Task: estimate the HSE06 result for CrO8SbV2 [C2/m].
Answer: highest magnetic moment on any atom 2.45 Bohr magnetons, magnetic polarization J 0.48 T and ferromagnetic stabilization energy relative to the lowest competing magnetic order 5 meV per magnetic atom

Q: What does r²SCAN+U give for Sr2Fe2O5 [Fdd2]?
A: The highest magnetic moment on any atom is 3.76 Bohr magnetons, the magnetic polarization J is 0.00 T and the ferromagnetic stabilization energy relative to the lowest competing magnetic order is -98.6 meV per magnetic atom.
In experiments on Sr2Fe2O5 (Pnma), the ordered moment is 4.5 μB (for Fe, 77 K).

Task: estimate the PBE result for EuGe2Sc2 [I4/mmm].
Answer: highest magnetic moment on any atom 6.75 Bohr magnetons, magnetic polarization J 0.66 T, modulus of the electron spin polarization P(E_F) 27 % and ferromagnetic stabilization energy relative to the lowest competing magnetic order 1 meV per magnetic atom

Q: What does r²SCAN give for CrH5Li3 [P4/mbm]?
A: The highest magnetic moment on any atom is 1.48 Bohr magnetons, the magnetic polarization J is 0.00 T, the modulus of the electron spin polarization P(E_F) is 0.0 % and the ferromagnetic stabilization energy relative to the lowest competing magnetic order is -1 meV per magnetic atom.

Task: estimate the r²SCAN result for Zr2NiAl3 [P63/mmc].
Answer: highest magnetic moment on any atom 0.48 Bohr magnetons, magnetic polarization J 0.20 T, modulus of the electron spin polarization P(E_F) 44 % and ferromagnetic stabilization energy relative to the lowest competing magnetic order 21 meV per magnetic atom

Task: estimate the r²SCAN result for cobalt(II,III) oxide [Cmmm].
Answer: highest magnetic moment on any atom 2.34 Bohr magnetons and magnetic polarization J 0.00 T
As measured, Co3O4 (normal spinel, Fd-3m) has an ordered moment of 3.02 μB (for Co).

Q: What does r²SCAN give for B2FeRh4Sc2Si [P4/mbm] (remark: the magnetic order is undecided)?
A: The highest magnetic moment on any atom is 0.57 Bohr magnetons, the magnetic polarization J is 0.02 T, the modulus of the electron spin polarization P(E_F) is 4 % and the ferromagnetic stabilization energy relative to the lowest competing magnetic order is 2 meV per magnetic atom.

Task: estimate the r²SCAN result for MnCoRhIr [P4/mmm].
Answer: highest magnetic moment on any atom 3.53 Bohr magnetons, magnetic polarization J 0.09 T, modulus of the electron spin polarization P(E_F) 63 % and ferromagnetic stabilization energy relative to the lowest competing magnetic order -125.9 meV per magnetic atom